Calculated properties

orthorhombic HfN3Ta (Pnma) | HSE06 | calculated band gap: 0.00 eV
orthorhombic Mn2Na4O5 (Fddd) | r²SCAN | volume: 11.8 Å³ per atom [expt.: volume 12.05 Å³/atom (diffraction)]
hexagonal BLaPt4 (P6/mmm) | PBE | density: 15.13 g/cm³ | energy above competing phases: -29 meV/atom | cohesive energy: 6.25 eV/atom | states at Fermi level: 0.30 per eV per atom
orthorhombic H7NaTa2 (Cmcm) | PBE | volume: 8.1 Å³ per atom
TiTaN2 (R-3m) | r²SCAN | bulk modulus: 318 GPa
cubic BaS6Th (Pm-3) | r²SCAN | net moment: 0.00 μB per atom
orthorhombic Cl3Zr (Pmmn) | r2SCAN+rVV10 | energy of formation: -2.11 eV per atom [expt.: Cl3Zr (phase not stated): formation enthalpy -178.6 kcal/mol (298 K)]
RbBi (P21/c) | r2SCAN+rVV10 | energy of formation: -0.48 eV per atom
triclinic AlEu2F7 (P-1) | PBE | energy of formation: -3.64 eV per atom
trigonal Br5Cd2Cs (P31m) | r²SCAN | volume: 37.2 Å³ per atom
tetragonal Au2Mn6Sn (I4/mmm) | r²SCAN | calculated band gap: 0.00 eV
trigonal F6Hg3RuS2 (P-3m1) | r2SCAN+rVV10 | density: 6.68 g/cm³ | energy above competing phases: 59 meV/atom | cohesive energy: 3.07 eV/atom
ζ-Ta4C3 (R-3m) | PBE | net moment: 0.00 μB per atom
hexagonal BFe3O6 (P63/m) | HSE06 | calculated band gap: 3.84 eV
monoclinic AsF9S2 (P21) | r2SCAN+D4 | density: 2.80 g/cm³ | energy above competing phases: 81 meV/atom
orthorhombic KN4NaV2 (Pmma) | r2SCAN+rVV10 | calculated band gap: 0.08 eV
rhombohedral BaLaTe2 (R-3m) | PBE | energy of formation: -1.67 eV per atom
Sr3La2W2O12 (R-3) | HSE06 | calculated least direct gap: 4.78 eV
rhombohedral Co15Mn2Y2 (R-3m) | r²SCAN | largest atomic moment: 3.48 μB | magnetisation: 1.50 T | size of the spin polarisation at Fermi level: 46 % | lead of parallel spins over the best other order: 113 meV per magnetic atom
monoclinic Ag5O6Pb2 (Cm) | r²SCAN (remark: the magnetic order is undecided) | largest atomic moment: 0.38 μB | magnetisation: 0.00 T | size of the spin polarisation at Fermi level: 0.0 % | lead of parallel spins over the best other order: -2.7 meV per magnetic atom
triclinic Cs3F4S2Sb (P-1) | r2SCAN+rVV10 | volume: 26.7 Å³ per atom
trigonal CoF6Ni (P-31c) | r2SCAN+U | energy of formation: -1.95 eV per atom
triclinic AsH2O6Sb (P1) | r2SCAN+rVV10 | energy of formation: -1.26 eV per atom
Li3TcO5 (Cc) | r²SCAN | net moment: 0.00 μB per atom